Computed values

formula; space group; system; measured; functional; remark; result
monoclinic ordered W0.5Mo0.5Pt; #6; -; -; DFT-PBEsol; -; near-Fermi-level density of states (DOS, window half-width ≈ 0.4 eV) 0.766 states/eV per atom
trigonal V6Ge2P; #157; neutral vacant Ge site, 27-site supercell; -; DFT-HSE06; -; near-Fermi-level density of states (DOS, window half-width ≈ 0.4 eV) 0.487 states/eV per atom
monoclinic magnesium bismuth oxide (MgBi2O4); #12; -; -; DFT-HSE06; -; mean atomic volume 15.1 Å3/atom
Cu7BiO12; Im-3; neutral H interstitial, 40-atom cell, from the pure elements; -; DFT-HSE06; doubtful: it includes the strain energy of another functional's geometry; formation enthalpy -1.13 eV
tetragonal intermetallic Y5Ir4In; #123; (110) surface plane, 9.4 Å thick film; -; rev-vdW-DF2; doubtful: it includes the strain energy of another functional's geometry; specific surface energy 1.41 J m⁻²
TeAsCl; P3m1; sheet, 2 layers; -; HISS; doubtful; ionization energy 4.09 eV
cubic magnesium platinum telluride (MgPtTe); #216; I incorporated on the Te sublattice, substituted fraction x = 1/8; -; DFT-r2SCAN; -; near-Fermi-level density of states (DOS, window half-width ≈ 0.4 eV) 0.186 states/eV per atom
MgCdTe2; P4/mmm; -; -; DFT-r2SCAN; doubtful; refractive index at 193 nm 1.539
monoclinic CoBaSO; #11; -; "CoBaSO (Cmcm): band gap = 1.3 eV (single crystal, 295 K, optical conductivity from reflectance); CoBaSO (orthorhombic, BaZnSO type, Cmcm): ordered moment = 3.017 μB (single crystal, for Co, 100 K, neutron Laue diffraction refinement)"; r²SCANh; -; "computed max. energy gap near E_F 2.719 eV; computed energy separation between the highest filled and lowest empty states 2.719 eV; maximum atom-resolved spin moment 2.414 μB"
rhombohedral intermetallic Ag4Cu3Al; #160; -; -; DFT-r2SCAN; -; near-Fermi-level density of states (DOS, window half-width ≈ 0.4 eV) 0.272 states/eV per atom
monoclinic rubidium magnesium manganese chloride (RbMgMnCl6); #5; (100) surface plane, 9.8 Å thick film; -; DFT-HSE06; -; specific surface energy 0.12 J m⁻²
monoclinic W3NbS4Te4; #6; As incorporated on the S sublattice (site 2 of 4), substituted fraction x = 1/8; -; HSE06+D3(BJ); doubtful: the cell isn't fully relaxed; near-Fermi-level density of states (DOS, window half-width ≈ 0.4 eV) 0.289 states/eV per atom